Simulation summary

At the PET-MAD-S 1.6+D3(BJ) (machine-learned potential) level, Ag1 F4 Sc1 [R-3m] (remark: without LO-TO splitting) shows a highest optical phonon frequency at Γ of 474 cm⁻¹.

According to MACE-MPA-0 (machine-learned potential), Al1 Fe1 [Pm-3m] ((110) biaxial strain, ε = -2%) has an E(ε) − E(0) of 10.98 meV/atom and a half-trace of the in-plane stress tensor (compression negative) of -8.137 GPa.

At the r2SCAN meta-GGA level, O9 Pb3 Ti2 Zr1 [Cmmm] shows a cell volume per atom of 13 Å^3/atom.

At the GFN1-xTB (tight binding) level, ordered Ge<sub>0.75</sub>Sn<sub>0.25</sub> [P-4m2] shows a cell volume per atom of 26 Å^3/atom.

At the DFT (PBEsol) level, Al4 O5 [Cmcm] shows a ρ of 3.364 g cm⁻³, an average nearest-neighbor distance of 1.825 Å, a unit cell dimension a of 3.008 Å, a b lattice parameter of 10.25 Å, a lattice parameter c of 12.04 Å and a mean bond length between the Al site and its 6 nearest neighbours of 2.090 Å.

According to r2SCAN meta-GGA, ordered Hf<sub>0.6</sub>Zr<sub>0.4</sub>O<sub>2</sub> [I4/mmm] ((001) in-plane biaxial strain of +3%, no out-of-plane cell relaxation) has an average nearest-neighbor distance of 2.230 Å, a minimum first-shell coordination distance d<sub>min</sub> of Hf of 2.228 Å and a maximum distance from Hf to its first-shell neighbors of 2.229 Å.

At the PBE+D3(BJ) level, Al1 B1 Sb2 [R3m] ((0001) biaxial strain, ε = +1%) shows an E(ε) − E(0) of 1.848 meV/atom and a half-trace of the in-plane stress tensor (compression negative) of 1.317 GPa.

At the DFT (PBEsol) level, AlB2-type TiB<sub>2</sub> [P6/mmm] shows a DOS near E<sub>F</sub> (about ±0.2 eV) of 0.126 states/eV per atom.

According to DFT (PBEsol), ordered Ge<sub>0.25</sub>Si<sub>0.75</sub> [R3m] has an electron effective mass of 0.27 m_e.

According to GW (G0W0@PBEsol), ordered Si<sub>0.5</sub>Ge<sub>0.5</sub> [C2/c] (at a pressure of 2 GPa) has a calculated E<sub>g</sub> (direct) of 1.077 eV.

At the DFT (PBE) level, Ti3SiO8 [C2/m] (+1% biaxial strain in the (001) plane) shows a calculated E<sub>g</sub> (direct) of 1.463 eV.

At the DFT (PBEsol) level, Bi1 Br1 In2 [Imm2] shows a cell volume per atom of 30 Å^3/atom.

According to PBE+D3, As3 B4 Bi5 In4 [Pmm2] has a cell volume per atom of 26 Å^3/atom.

According to DFT (PBEsol), Al1 Nb4 Te8 [F-43m] ((111) biaxial strain, ε = +1.5%) has a DOS near E<sub>F</sub> (about ±0.4 eV) of 0.530 states/eV per atom, an E(ε) − E(0) of 2.803 meV/atom and a half-trace of the in-plane stress tensor (compression negative) of 1.498 GPa.

At the DFT (PBE) level, ZrHf2Nb2N5 [Imm2] shows a cell volume per atom of 11 Å^3/atom.

According to DFT-LDA, Rb2 Te1 [P6<sub>3</sub>/mmc] has a calculated E<sub>g</sub> (direct) of 1.443 eV.

At the PET-OMAD-S (machine-learned potential) level, Si2CGe [P3m1] (+1.5% biaxial strain in the (0001) plane) shows a cell volume per atom of 15 Å^3/atom.

According to SCAN, θ-Al2O3 [C2/m] (-1.6% biaxial strain in the (001) plane) has a hole effective mass (harmonic mean over directions) of 3.810 m_e.

At the Stillinger-Weber (force field) level, Cd1 Te1 (under uniaxial strain of -0.5% in the [001] direction) shows a cell volume per atom of 34 Å^3/atom. Experimentally, unstrained Cd1 Te1 (F-43m) has a volume of 34.01 Å³/atom (diffraction).

According to rigid-ion Morse (force field), Ba1 Ca1 O6 Ti2 [P4/mmm] ((110) biaxial strain, ε = -2.4%) has an E(ε) − E(0) of 16.25 meV/atom and a half-trace of the in-plane stress tensor (compression negative) of -9.288 GPa.

At the DFT (PBE) level, YSc2InN4 [R3m] (+1.5% biaxial strain in the (0001) plane, other dimensions held) (remark: doubtful) shows a hole effective mass (harmonic mean over directions) of 0.559 m_e.

According to GW (G0W0@PBE), Al1 Ga2 N4 Sc1 [P3m1] (at a pressure of 4 GPa) has a calculated E<sub>g</sub> (direct) of 3.593 eV.

According to DFT (PBEsol), OsSi [Pm-3m] (+1.5% shear strain between [110] and [001]) (remark: without LO-TO splitting) has a highest optical phonon frequency at Γ of 267 cm⁻¹.

At the PBE0@PBE level, MgZnGe2O4 [Pm] shows a calculated E<sub>g</sub> (direct) of 4.267 eV.